Simulation summary

At the PBEsol level, GdAs (space group Fm-3m) shows a mean atomic volume of 24.5 Å^3/atom. In experiments on it, the volume is 25.08 Å³/atom (diffraction).
At the MS2 level, cubic Na2WO4 shows a mean atomic volume of 13.4 Å^3/atom. Measurements on it find a volume of 13.59 Å³/atom (298 K, diffraction).
According to r2SCANh, half-Heusler MnPtSn has a mean atomic volume of 20.1 Å^3/atom. Experimentally, MnPtSn (F-43m) has a volume of 20.47 Å³/atom (diffraction).
At the r2SCAN+D4 level, ScAg2 (space group I4/mmm) shows a mean atomic volume of 18.3 Å^3/atom.
At the r2SCAN0 level, SmBiW2O9 (space group No. 62) shows a mean atomic volume of 14.0 Å^3/atom. As measured, SmBiW2O9 (Pnma) has a volume of 14.09 Å³/atom (293 K, diffraction).
At the vdW-DF-cx level, Heusler Rh2MnSn (space group Fm-3m) shows a mean atomic volume of 14.9 Å^3/atom. When it is measured, the volume is 15.20 Å³/atom (diffraction).
At the r2SCAN level, alpha-Al2O3 (space group No. 167) shows a mean atomic volume of 8.5 Å^3/atom. Experiment gives it a volume of 8.50 Å³/atom (diffraction).
At the AM05 level, Rb2CO3 (space group No. 14) shows a mean atomic volume of 18.9 Å^3/atom. Experimentally, Rb2CO3 (P21/c) has a volume of 17.98 Å³/atom (diffraction).
At the AM05 level, alpha-MnS (space group Fm-3m) shows a mean atomic volume of 24.9 Å^3/atom. As measured, it has a volume of 17.82 Å³/atom (diffraction).
At the HSEsol level, VAu2 (space group Cmcm) shows a mean atomic volume of 16.3 Å^3/atom. Experimentally, it has a volume of 15.93 Å³/atom (diffraction).
At the r2SCAN+D3 level, MoBr3 (space group Pmmn) shows a mean atomic volume of 29.0 Å^3/atom. As measured, MoBr3 (Pmmn) has a volume of 28.70 Å³/atom (298 K, diffraction).
At the vdW-DF3-opt2 level, spinel FeV2O4 shows a mean atomic volume of 10.4 Å^3/atom. Measurements on FeV2O4 (Fd-3m) find a volume of 10.79 Å³/atom (diffraction).
According to HSE06+D3, URu2Si2 (space group No. 139) has a mean atomic volume of 15.8 Å^3/atom. When it is measured, the volume is 16.37 Å³/atom (diffraction).
According to vdW-DF2, Ti5Ge3 (space group No. 193) has a mean atomic volume of 17.2 Å^3/atom. In experiments on it, the volume is 16.06 Å³/atom (diffraction).
According to AM05, Ba3Sr2Ti5O15 (space group No. 12) has a mean atomic volume of 12.3 Å^3/atom.
According to rVV10, delafossite CoPdO2 has a mean atomic volume of 10.8 Å^3/atom.
According to r2SCAN, at 300 K with vibrations, Y3Ga5O12 (space group Ia-3d) has a mean atomic volume of 11.7 Å^3/atom. In the lab, Y3Ga5O12 (Ia-3d) shows a volume of 11.55 Å³/atom (diffraction).
According to rev-vdW-DF2, tetradymite-type Sb2Te2Se (space group No. 166) has a mean atomic volume of 30.9 Å^3/atom. In experiments on it, the volume is 30.32 Å³/atom (302 K, diffraction).
According to MS2, LaV2Al20 (space group No. 227) has a mean atomic volume of 16.5 Å^3/atom. In the lab, it shows a volume of 16.99 Å³/atom (diffraction).
According to MS2, permingeatite (Cu3SbSe4) has a mean atomic volume of 22.4 Å^3/atom. Measurements on Cu3SbSe4 (I-42m) find a volume of 22.59 Å³/atom (diffraction).
At the r2SCAN+D3 level, ScNi (space group Pm-3m) shows a mean atomic volume of 15.3 Å^3/atom. In experiments on it, the volume is 15.94 Å³/atom (diffraction).
According to BEEF-vdW, MoSi2-type Hf2Cu has a mean atomic volume of 18.9 Å^3/atom. When Hf2Cu (I4/mmm) is measured, the volume is 18.64 Å³/atom (diffraction).
At the BEEF-vdW level, Na2Ti3O7 (space group P21/m) shows a mean atomic volume of 12.5 Å^3/atom. Measurements on it find a volume of 12.16 Å³/atom (diffraction).
At the rVV10 level, c-Zr3N4 (space group No. 220) shows a mean atomic volume of 11.5 Å^3/atom. Experiment gives Zr3N4 (I-43d) a volume of 10.94 Å³/atom (diffraction).
According to LAK, AgBiP2S6 (space group No. 2) has a mean atomic volume of 23.8 Å^3/atom. Experiment gives AgBiP2S6 (P-1) a volume of 21.67 Å³/atom (293 K, diffraction).
According to r2SCAN, CeRu2Si2 (space group I4/mmm) has a mean atomic volume of 17.1 Å^3/atom. Experiment gives it a volume of 17.15 Å³/atom (diffraction).
At the PBE0 level, foordite SnNb2O6 shows a mean atomic volume of 13.0 Å^3/atom. In the lab, it shows a volume of 12.87 Å³/atom (diffraction).
According to optB88-vdW, UO (space group No. 225) has a mean atomic volume of 14.5 Å^3/atom. Experimentally, it has a volume of 14.89 Å³/atom (diffraction).
At the r2SCAN+rVV10 level, kamiokite (Fe2Mo3O8) shows a mean atomic volume of 10.9 Å^3/atom. Measurements on it find a volume of 11.16 Å³/atom (diffraction).
At the r2SCAN level, Sc5Si3 (space group No. 193) shows a mean atomic volume of 19.6 Å^3/atom.
At the vdW-DF2 level, α-VIr (space group No. 65) shows a mean atomic volume of 14.8 Å^3/atom. Measurements on it find a volume of 13.67 Å³/atom (diffraction).
At the BLYP level, sulvanite Cu3NbSe4 shows a mean atomic volume of 25.5 Å^3/atom.